Calculated properties

Within GW (G0W0 from PBEsol), epsilon-InSe (P-6m2) is found to have a theoretical min. direct gap of 0.842 eV. Experimentally, it has a band gap of 1.31 eV (4 K, near-band-edge photoluminescence peak).